Calculated properties

hexagonal In2GaAlO6 (space group P-6m2) was studied in DFT (PBEsol), where its lowest optical phonon at the zone centre (negative if imaginary) equals 87.21 cm⁻¹.

Within LAK, tetragonal perovskite BaTiO3 is found to have a mean electron mass of 0.72 electron masses. In experiments on BaTiO3 (P4mm), the electron mass is 6.5 m_e.

orthorhombic ordered Zr0.5Ti0.5N (space group Cmmm) was studied in DFT (LDA), where its calculated band gap equals 0.00 eV.

rhombohedral TiPd (space group R-3m) was studied in DFT (PBE), where its volume equals 15.9 Å³ per atom. In experiments on TiPd (Pm-3m), the volume is 16.08 Å³/atom (diffraction).

Within DFT (LDA), orthorhombic Pd5In (space group Pmm2) is found to have a calculated band gap of 0.00 eV.

Within MACE-MPA-0 (machine-learned potential), cubic MgZnAl4O8 (space group F-43m) is found to have a lowest optical phonon at the zone centre (negative if imaginary) of 195.2 cm⁻¹.

Within PBE+D3(BJ), orthorhombic ordered MoSe1.5Te0.5 (space group Pmm2) (-2.25% biaxial strain in the (010) plane) is found to have a volume of 20.2 Å³ per atom.

Within DFT (PBE), trigonal CdHg2Te3 (space group P3m1) is found to have a volume of 36.7 Å³ per atom.